First-principles data

1. CrRh2Pt3 [Fddd]: r²SCAN 3d-projected electron count per Cr site in the occupied bands 4.9, barycentre of the filled part of the Cr 3d band referenced to the Fermi energy -2.18 eV, 4d-projected electron count per Rh site in the occupied bands 8.2, barycentre of the filled part of the Rh 4d band referenced to the Fermi energy -2.82 eV, 5d-projected electron count per Pt site in the occupied bands 8.9, barycentre of the filled part of the Pt 5d band referenced to the Fermi energy -3.78 eV
2. quaternary Heusler VFeCoAl: r²SCAN reflectivity (450 nm) 62 %, reflectivity (550 nm) 58 %, reflectivity (633 nm) 55 %, reflectivity (650 nm) 55 %
3. KH2PO4 [P2/c]: HSE theoretical minimum direct band gap 6.79 eV, theoretical Eg (with SOC) 6.79 eV; vs experiment: KH2PO4 (I-42d): band gap = 7.0 eV (298 K); KH2PO4 (tetragonal paraelectric, I-42d): band gap = 7.6 eV
4. Ba4HgIn [P4/mmm]: r²SCAN CIELAB lightness L* 78, a* 2, b* 11, CIELAB chroma 11
5. Ca2La5Si2 [Cmce]: r²SCAN E_form -0.34 eV per atom
6. FeTi3V2(PO4)6 [R3]: r2SCAN+U energy above hull (E_hull) 24 meV per atom, density 3.29 g cm⁻³
7. Sr2Ni15Zn2 [R-3m]: r²SCAN E_form -0.02 eV per atom
8. Rb4YbI6 [R-3c]: r2SCAN+rVV10 shifted to the HSE06 gap long-wavelength refractive index 1.72, ε_inf 2.95, index of refraction at 589 nm 1.75, long-wavelength birefringence 0.004, birefringence at a wavelength of 589 nm 0.005, Abbe value 30
9. C14H28MnN6O4S2 [P-1]: HSE theoretical band-gap energy 4.81 eV
10. LiLaNp2O8 [Cmmm], 237Np Mössbauer spectrum: r²SCAN Np isomer shift relative to NpAl2 -55 mm/s
11. C16H12N2S2 [P21/m]: r2SCAN+rVV10 abs(CQ) for S 36.9 MHz, position of the highest-frequency peak in the sulfur NQR spectrum 20.6 MHz
12. Na4WO5 [P-1]: r²SCAN mean atomic volume 11.8 Å3/atom
13. Ca2ZnO3 [Immm]: r²SCAN energy above hull (E_hull) 90 meV per atom, E_coh 4.96 eV per atom, density 4.33 g cm⁻³
14. Na(H3PO4)(HSO4) [P21]: r2SCAN+rVV10 mean Na Bader volume 8.2 Å3, mean H Bader volume 1.3 Å3, mean P Bader volume 2.8 Å3, mean S Bader volume 3.6 Å3, mean O Bader volume 16.6 Å3
15. C10H10Cl2N2Si [P-1]: r2SCAN + spin-orbit coupling valence-band spin splitting Δv 0.00 meV, coefficient α of the SOC-induced valence-band spin splitting 0.00 eV Å, energy separation of the spin-split conduction bands 0.00 meV, spin-splitting parameter α of the conduction band 0.00 eV Å
16. AuAlSe2 [Ibam]: r2SCAN + spin-orbit coupling valence-band spin splitting Δv 0.00 meV, coefficient α of the SOC-induced valence-band spin splitting 0.00 eV Å, energy separation of the spin-split conduction bands 0.00 meV, spin-splitting parameter α of the conduction band 0.00 eV Å
17. C6H15BrN3NaO3 [P31c]: r2SCAN+rVV10 energy above hull (E_hull) 130 meV per atom, E_coh 4.17 eV per atom, density 1.93 g cm⁻³
18. pyrochlore La2Ce2O7: r²SCAN closest Ce–O contact distance 2.24 Å, closest La–O contact distance 2.42 Å
19. Ag2Zn3Al4 [P3m1]: r²SCAN interband part of Im ε(ω) at a photon energy of 3 eV 5.2, interband part of Im ε(ω) at a photon energy of 5 eV 2.0
20. ZnInAlO4 [Cmcm]: HSE theoretical minimum direct band gap 3.51 eV, theoretical Eg (with SOC) 3.35 eV
21. Sc5Pt9Si7 [P-6]: r²SCAN closest Pt–Si contact distance 2.34 Å, closest Sc–Si contact distance 2.78 Å
22. Y2Pd2Ga3 [C2/m]: r²SCAN reflectivity (450 nm) 49 %, reflectivity (550 nm) 52 %, reflectivity (633 nm) 60 %, reflectivity (650 nm) 61 %
23. BiScNpO6 [P-31c]: r²SCAN Np atomic magnetic moment μ(Np) 1.02 μB, O atomic magnetic moment μ(O) -0.04 μB
24. Rb3KAg2As2 [Pm]: r2SCAN+rVV10 energy above hull (E_hull) 3 meV per atom, E_coh 2.45 eV per atom, density 4.38 g cm⁻³